Calculations on W2MoN3 [Amm2] (+2% biaxial strain in the (001) plane) with DFT-PBEsol yield a volume of 10.3 A^3/atom.
With DFT-PBEsol, we obtain for In4AlGaAs2Sb4 [Cm] (-0.5% biaxial strain in the (010) plane) a lattice constant a of 7.595 angstrom, a unit cell dimension b of 13.33 angstrom, a cell length c of 7.597 angstrom, a theoretical density of 5.473 g/cm³, a nearest-neighbor distance averaged over all atoms of 2.607 angstrom and a smallest first-neighbour distance of aluminum of 2.531 angstrom.
Calculations on GeSiO4 [P-42_1m] (ε = +1.5% along [001], all other strain components zero) with DFT-PBEsol yield a nearest-neighbor distance averaged over all atoms of 1.810 angstrom, a smallest first-neighbour distance of oxygen of 1.792 angstrom and a d_max from O to its first coordination shell of 1.896 angstrom.
With DFT-PBEsol, we obtain for CoNi2Si6 [I4/mmm] (at p = 1.5 GPa) an average DOS within approximately ±0.2 eV of the Fermi level of 0.147 states/eV per atom.
In the lab, B2O3 (P3121) shows a band gap of 9.0 eV (α, hexagonal). With HSE06@PBE, we obtain for alpha-B2O3 [P3121] a computed band gap of 8.52 eV.
With DFT-PBEsol, we obtain for Cs4TiGeCl12 [R-3m] a computed band gap of 2.27 eV.
With DFT (LDA), we obtain for TaNbN [P3m1] a computed band gap of 0.00 eV.
In the lab, Cd0.5Zn0.5S0.5Se0.5 (wurtzite, P63mc) shows a band gap of 2.43 eV (film, 300 K, optical transmission). Calculations on CdZnSSe [P3m1] with DFT-r2SCAN yield a computed band gap of 1.69 eV.
With DFT-PBEsol, we obtain for W3MoSe8 [P63/mmc] (remark: doubtful: it includes the strain energy of another functional's geometry) an E_f of -0.63 eV atom⁻¹.
Experimentally, WC (P-6m2) has a shear modulus of 304 GPa (polycrystal, ultrasonic velocities to 14 GPa) and a Young's modulus of 695 GPa. With DFT-PBEsol, we obtain for tungsten carbide [Fm-3m] an average DOS within approximately ±0.2 eV of the Fermi level of 0.522 states/eV per atom, a Voigt–Reuss–Hill shear modulus of 178.8 GPa, a VRH-averaged elastic modulus E of 465.6 GPa, an elastic stiffness constant C11 of 811.1 GPa, an elastic stiffness constant C12 of 182.4 GPa and an elastic stiffness constant C44 of 120.2 GPa.
Experiment gives SiO2 (amorphous) an electron mass of 0.5 m_e (film, tunnelling effective mass, thermally grown thin oxide, Fowler-Nordheim tunnelling). With DFT-PBEsol, we obtain for α-cristobalite silica (at p = 3 GPa) an electron effective mass m* of 0.49 mₑ.
Calculations on HfWS4 [Cmmm] (at 1 GPa) with DFT-PBE yield a volume of 20.5 A^3/atom.
Calculations on SrAuAs [P6_3/mmc] (+3% (10-10) biaxial strain) with RPBE yield a volume of 27.7 A^3/atom.
Experiment gives NaCl (Fm-3m) a shear modulus of 14.8 GPa (isotropic-solid value), a Young's modulus of 38 GPa (polycrystal, 298 K), a C11 of 46.8 GPa (rock salt, single crystal, bending and torsion), a C12 of 12.8 GPa (cubic, single crystal, 298 K, adiabatic), a C44 of 12.87 GPa (cubic, single crystal, 298 K) and a Poisson's ratio of 0.248 (treated as isotropic solid). With MACE-MPA-0 (machine-learned potential), we obtain for rock-salt NaCl [Fm-3m] a Voigt–Reuss–Hill shear modulus of 13.94 GPa, a VRH-averaged elastic modulus E of 34.16 GPa, an elastic stiffness constant C11 of 42.82 GPa, an elastic stiffness constant C12 of 9.70 GPa, an elastic stiffness constant C44 of 12.42 GPa and a polycrystalline Poisson's ratio ν (Hill average) of 0.226.
Calculations on TaMoIr3Co3 [Pm] with DFT-r2SCAN (remark: doubtful: it includes the strain energy of another functional's geometry) yield an E_f of -0.29 eV atom⁻¹.
With MACE-MPA-0 (machine-learned potential), we obtain for scandium aluminate [C2/m] (-0.8% (001) biaxial strain) a strain energy E_s of 1.581 meV/atom and a mean biaxial stress (tension positive) of -2.760 GPa.
Calculations on Zn2VP2O9 [I4cm] with PBE+U yield an E_f of -2.44 eV atom⁻¹.
In experiments on unstrained NiMn (Pm-3m), the volume is 13.23 Å³/atom (diffraction). With DFT (LDA), we obtain for B2 NiMn (+2% (001) biaxial strain) a volume of 11.5 A^3/atom.
With MACE-MPA-0 (machine-learned potential), we obtain for Sc3Ga2AlN6 [P3m1] (-1.5% (0001) biaxial strain) a volume of 12.7 A^3/atom.
With DFT (LDA), we obtain for Ta2RuNiSi2 [R-3m] (constrained to the Hf2RuNiSi2 lattice) an average DOS within approximately ±0.2 eV of the Fermi level of 0.488 states/eV per atom.
In experiments on NbO2 (P42/mnm), the density is 5.9 g/cm³ (rutile type) and a = 4.846, c = 3.031 Å (rutile, high-temperature form). Calculations on rutile NbO2 [P42/mnm] with DFT-PBE yield a theoretical density of 5.779 g/cm³, a nearest-neighbor distance averaged over all atoms of 2.027 angstrom, a lattice constant a of 4.962 angstrom, a cell length c of 2.915 angstrom and an average nearest-neighbor distance at the 6-coordinate Nb site of 2.061 angstrom.
With PBE+D3(BJ), we obtain for LiAlSi2N4 [I-4] a volume of 9.7 A^3/atom.
Calculations on FePdNi6 [P4/mmm] (+4.5% biaxial strain in (001), no Poisson relaxation) with DFT-PBEsol yield a nearest-neighbor distance averaged over all atoms of 2.528 angstrom, a smallest first-neighbour distance of nickel of 2.500 angstrom and a d_max from Ni to its first coordination shell of 2.617 angstrom.
With PET-OMat-S (machine-learned potential), we obtain for GaAlN2 [P3m1] (P3m1 ordered phase, 33% dissimilar pairs) an E_f of -0.99 eV atom⁻¹.